DFT results

We ran DFT-r2SCAN on MgRuP (Pnma) and found that its mean atomic volume is 14.6 A^3/atom. When CuV2O6 (#2) is calculated with DFT-HSE06, the mean atomic volume is 13.1 A^3/atom. We ran DFT-r2SCAN on Nb4VSi3 (I4/mcm) and found that its mean atomic volume is 15.4 A^3/atom. Experiment gives VO (Fm-3m) a volume of 8.57 Å³/atom (diffraction). When VO (#59) is calculated with r2SCAN+U+rVV10, the mean atomic volume is 9.9 A^3/atom. When MgTeO3 (Pnma) is calculated with r2SCAN+U, the mean atomic volume is 12.1 A^3/atom. When SrY2O2 (#139) is calculated with r2SCAN+rVV10, the mean atomic volume is 27.6 A^3/atom. When Li3LaP2 (#164) is calculated with DFT-r2SCAN, the mean atomic volume is 17.9 A^3/atom. We ran r2SCAN+rVV10 on FeHfI6 (#163) and found that its mean atomic volume is 36.5 A^3/atom.